zinc-blende GaAs (F-43m): theory against experiment

Thermal expansion at 300 K
- experiment: 5.8 10⁻⁶/K (undoped)
- experiment: 5.7 10⁻⁶/K (293 to 473 K)
- experiment: 5.9 10⁻⁶/K (cubic)
- calculated, PBEsol, quasi-harmonic to first order: 6.3 10⁻⁶/K
- calculated, PET-OMAD-S (machine-learned potential): 6.388 10⁻⁶/K
- calculated, r2SCAN, quasi-harmonic to first order: 6.4 10⁻⁶/K
- calculated, r2SCAN: 6.4 10⁻⁶/K
- calculated, PBEsol: 6.126 10⁻⁶/K

Formation energy
- experiment: -17 kcal/mol, or -0.369 eV/atom (formation enthalpy, 298 K)
- experiment: -71 kJ/mol, or -0.368 eV/atom (formation enthalpy, 298 K)
- experiment: -74 kJ/mol, or -0.383 eV/atom (formation enthalpy, zincblende)
- calculated, PBE0: -0.463 eV/atom
- calculated, the RPA on formation and cohesion (on PBEsol's orbitals): -0.42 eV/atom
- calculated, revPBE: -0.334 eV/atom
- calculated, LDA: -0.323 eV/atom
- calculated, rev-vdW-DF2: -0.334 eV/atom
- calculated, PBEsol: -0.316 eV/atom
- calculated, r2SCAN: -0.454 eV/atom
- calculated, MS2: -0.361 eV/atom
- calculated, PBE: -0.349 eV/atom
- calculated, HSE06: -0.451 eV/atom
- calculated, MACE-MPA-0+D3(BJ) (machine-learned potential): -0.319 eV/atom
- calculated, optB86b-vdW: -0.33 eV/atom
- calculated, OFR2: -0.395 eV/atom
- calculated, vdW-DF2: -0.33 eV/atom

Lattice constant a
- experiment: 5.65 Å (unstrained)
- experiment: 5.654 Å (zincblende)
- experiment: 5.646 Å (zincblende, 298 K)
- calculated, PBE0: 5.676 Å
- calculated, PBEsol: 5.662 Å
- calculated, LDA: 5.611 Å
- calculated, vdW-DF-cx: 5.673 Å
- calculated, revPBE+D3: 5.65 Å
- calculated, vdW-DF3-opt2: 5.704 Å
- calculated, r2SCANh: 5.656 Å
- calculated, MS2: 5.657 Å
- calculated, HSE06: 5.683 Å
- calculated, HSE06+D3: 5.611 Å
- calculated, r2SCAN: 5.667 Å
- calculated, B3LYP: 5.763 Å
- calculated, r2SCAN+D3: 5.639 Å
- calculated, PBE: 5.748 Å

Electronic dielectric constant
- experiment: 10.88
- experiment: 10.9 (used at 9-11 um)
- experiment: 11.1 (square of high-frequency refractive index)
- experiment: 10.89 (cubic)
- calculated, r2SCAN, on the r2SCAN+D4 structure: 11.4
- calculated, PBE+D3: 14
- calculated, HSE06, on the structure from r2SCAN+rVV10: 10.71
- calculated, r2SCANh: 10.76
- calculated, r2SCAN, on the structure from r2SCAN+rVV10: 11.46
- calculated, r2SCAN: 11.63
- calculated, HSE06: 10.8
- calculated, PBEsol: 14.3
- calculated, HSE06, on the structure from r2SCAN: 10.86
- calculated, LDA: 14
- calculated, r2SCAN with independent particles and G0W0's gap, on the r2SCAN structure: 10.4
- calculated, HSE06+D3: 10.5
- calculated, PBE0: 10.7
- calculated, r2SCAN with independent particles and r2SCAN's gap, on the r2SCAN structure: 11.7

Shear modulus
- experiment: 46.6 GPa
- calculated, LDA: 45.8 GPa
- calculated, BLYP: 37.6 GPa
- calculated, r2SCAN+D4: 48.3 GPa
- calculated, HSE06: 47.6 GPa
- calculated, vdW-DF2: 32.9 GPa
- calculated, r2SCAN+D3: 48.5 GPa
- calculated, r2SCANh: 49.7 GPa
- calculated, r2SCAN: 47.68 GPa
- calculated, PBEsol: 43.01 GPa
- calculated, rSCAN: 44.07 GPa
- calculated, OFR2: 45.1 GPa
- calculated, PBE: 40.3 GPa
- calculated, BEEF-vdW: 39.2 GPa
- calculated, PET-OMAD-S (machine-learned potential): 37.52 GPa

Lattice thermal conductivity at 300 K
- experiment: 0.46 W/(cm K), or 46 W/(m K) (thermal conductivity, 300 K)
- experiment: 45 W/(m K) (thermal conductivity, 300 K)
- experiment: 0.48 W/(cm K), or 48 W/(m K) (thermal conductivity, rounded guide value)
- experiment: 0.44 W/(cm K), or 44 W/(m K) (thermal conductivity, zincblende, 300 K)
- calculated, Boltzmann equation in PBEsol: 38.04 W/(m K)
- calculated, Boltzmann equation in r2SCAN+rVV10: 45.97 W/(m K)
- calculated, PET-OMAD-S (machine-learned potential): 31.78 W/(m K)
- calculated, PET-MAD-S 1.6+D3(BJ) (machine-learned potential): 39.7 W/(m K)
- calculated, PBEsol: 36.7 W/(m K)
- calculated, r2SCAN: 43.76 W/(m K)
- calculated, PET-OMat-S (machine-learned potential): 31.08 W/(m K)
- calculated, Boltzmann equation in r2SCAN: 44.3 W/(m K)
- calculated, Boltzmann equation in the hybrid HSE06: 45.1 W/(m K)
- calculated, Boltzmann equation in PET-MAD, on a structure that the potential relaxed and DFT didn't, by the Boltzmann equation in a learned potential: 36.43 W/(m K)
- calculated, PET-OMat-S+D3(BJ) (machine-learned potential): 34.57 W/(m K)
- calculated, PET-MAD-S 1.6 (machine-learned potential): 37.66 W/(m K)
- calculated, PET-OMAD-S+D3(BJ) (machine-learned potential): 34.59 W/(m K)
- calculated, Boltzmann equation in the hybrid HSE06, by the Boltzmann equation in HSE06: 45.05 W/(m K)